DFT results

Crystal, Symmetry, System, Functional, Remark, Result, experiment
InAlO3 (indium aluminum oxide), #36, -, rVV10, without LO-TO splitting, ω_max(Γ) 756 1/cm, -
ordered Mg0.2Hg0.2Zn0.6S, #160, -, DFT-PBEsol, -, m_e* 0.15 mₑ, -
ScNi5 intermetallic, #216, "(111) biaxial strain, ε = +1.6%", PET-OMAD-S (machine-learned potential), -, atomic volume 12 Å³/atom, unstrained ScNi5 (P6/mmm): volume 12.34 Å³/atom (diffraction)
L12 Fe3Ge, -, uniaxial [111] strain of -1%, DFT-r2SCAN, without LO-TO splitting, ω_max(Γ) 302 1/cm, -
MgSnO3, P21/m, +1.5% biaxial strain in the (001) plane, rVV10, -, E_strained − E_unstrained 2.497 meV/atom; average in-plane stress (tensile positive) 1.845 GPa, -
Ba3In2O5Se, #123, -, SevenNet-0 (machine-learned potential), -, atomic volume 20 Å³/atom, -
Rb2MgI4 (rubidium magnesium iodide), #139, -, TASK, -, calculated lowest direct bandgap 4.999 eV, -
HfNb2Ru3, P4/mmm, -, DFT-r2SCAN, -, mass density 11.46 g/cc; mean nearest-neighbor separation 2.747 Å; a 3.205 Å; unit-cell parameter c 9.415 Å; avg. NN distance at the Hf site (8 neighbors) 2.780 Å, -
W3Ti intermetallic, #40, -, DFT-PBEsol, -, intrinsic resistivity at 300 K 78 μΩ cm, -
ZrCu2Ni2Ga intermetallic, #44, "(001) biaxial strain, ε = +1%", HSE12, -, mean density of states in a window of roughly ±0.2 eV centred on E_F 0.460 states/eV per atom; E_strained − E_unstrained 1.792 meV/atom; average in-plane stress (tensile positive) 1.970 GPa, -
ordered Cd0.2Hg0.2Zn0.6S0.6Te0.4, #8, -, DFT-HSE06, -, a 13.76 Å; length of lattice vector b 4.163 Å; unit-cell parameter c 10.20 Å; mass density 5.622 g/cc; mean nearest-neighbor separation 2.458 Å; cell angle beta (conventional cell) 119.5 degrees, -
La4SnPb3O4 (lanthanum tin lead oxide), #107, -, DFT-PBEsol, -, softest optical mode frequency at q = 0 (negative if unstable) 31.89 1/cm, -
NbRuPtCu, Pmmm, -, WC, -, calculated energy gap 0.0 eV, -
CsRbK2ZnP2, #160, -, DFT (LDA), -, calculated lowest direct bandgap 1.036 eV, -
CsNa2Bi intermetallic, #59, "uniaxial strain ∥ [010]: -1.5%, transverse dimensions constant", HSE12s, -, calculated energy gap 0.4 eV, -
Rb2TeBr4I2, #12, -, DFT-r2SCAN, without LO-TO splitting, ω_max(Γ) 184 1/cm, -
Zn5CdTe6 (zinc cadmium telluride), #157, -, M05-2X, -, calculated lowest direct bandgap 4.681 eV, -
Ga5AlAs2Sb4, #156, -, DFT-r2SCAN, without LO-TO splitting, ω_max(Γ) 330 1/cm, -
Mg2RuGa3, R-3m, -, DFT-r2SCAN, -, mean density of states in a window of roughly ±0.2 eV centred on E_F 0.366 states/eV per atom, -
MgCrCl6 (magnesium chromium chloride), #148, -, DFT-r2SCAN, -, softest optical mode frequency at q = 0 (negative if unstable) 107.7 1/cm, -
AuHg2AlS4, I-42m, on the lattice of AgHg2AlS4, DFT-PBEsol, -, calculated energy gap 0.0 eV, -
RbIrSe2 (rubidium iridium selenide), #164, -, TASK, -, m_e* 0.45 mₑ, -
BaIr2Pd, R3m, -, DFT-PBEsol, -, mean density of states in a window of roughly ±0.2 eV centred on E_F 1.057 states/eV per atom; average v_F 2.377 10⁵ m/s; arithmetic mean of the Voigt and Reuss shear moduli 36.75 GPa; Young's modulus (Voigt–Reuss–Hill average) 97.30 GPa; elastic stiffness constant C11 229.2 GPa; elastic stiffness constant C12 78.34 GPa, -
HgMoO4 (mercury molybdenum oxide), #15, "(100) biaxial strain, ε_∥ = +2.4%, ε_⊥ = 0", DFT-HSE06, -, calculated lowest direct bandgap 3.872 eV, -